Calculated properties

1. Na3LuCl6 (R3): PET-MAD-S 1.6+D3(BJ) (machine-learned potential) ΔH_f -2.36 eV atom⁻¹
2. CoV3Hf2 (R-3m), [11-20] axis strained uniaxially by -2%: optPBE-vdW volume per atom 15.6 Å^3/atom
3. AlInSc2N4 (R-3m), biaxially strained by -1.5% in the (0001) plane: DFT-r2SCAN strain perpendicular to the (0001) plane 0.670 %
4. Mo2W (Fmmm): revTPSS (remark: doubtful: it includes the strain energy of another functional's geometry) ΔH_f 0.01 eV atom⁻¹
5. Zn3Hg2Se4Te (R3m): DFT-r2SCAN ΔH_f -0.52 eV atom⁻¹
6. β-mercury sulfide: mBJ computed bandgap energy 0.65 eV [expt.: HgS (F-43m): optical gap = 0.54 eV (film, absorption edge from transmission and reflection)]
7. TaWCu2 (Pm): DFT-PBEsol ΔH_f 0.17 eV atom⁻¹
8. SnCs2Cl2I2 (I4/mmm), biaxially strained by -0.8% in the (100) plane: DFT (LDA) wavenumber of the lowest-lying optical phonon at the Brillouin zone centre (negative if imaginary) 26.54 1/cm
9. AgZn3Ca8 (P422): PET-MAD-S 1.6 (machine-learned potential) (remark: without LO-TO splitting) highest optical phonon frequency at Γ 174 1/cm
10. SnCuLa3Se7 (P6_3): DFT-r2SCAN (remark: without LO-TO splitting) highest optical phonon frequency at Γ 261 1/cm
11. HgZnSe2 (Cm), at 4 GPa: DFT-r2SCAN (remark: without LO-TO splitting) highest optical phonon frequency at Γ 239 1/cm
12. Pt4Ta (I4/m): DFT-HSE06 volume per atom 15.5 Å^3/atom
13. HfPtZnCu (I-4m2): DFT-r2SCAN ρλ perpendicular to the c-axis 10.61 10⁻¹⁶ Ω m², bulk resistivity × MFP, c direction 35.12 10⁻¹⁶ Ω m²
14. Ba2ZrTiN4 (I-4): mBJ (remark: doubtful) CBM effective mass 1.52 m₀
15. BeHg3S2Se2 (Fmm2), -1% biaxial strain in the (001) plane: DFT-PBEsol (remark: doubtful: the gap is so narrow that the bands may be crossed or inverted) computed smallest direct gap 0.137 eV
16. InCr2 (I4/mmm): DFT-HSE06 (remark: without LO-TO splitting) highest optical phonon frequency at Γ 398 1/cm